C6H12N2O7Te (P-1): calculated and measured properties

Volume. Calculations give 8.95 Å³/atom with r2SCAN+rVV10. In the lab it is 9.31 Å³/atom (120 K, diffraction).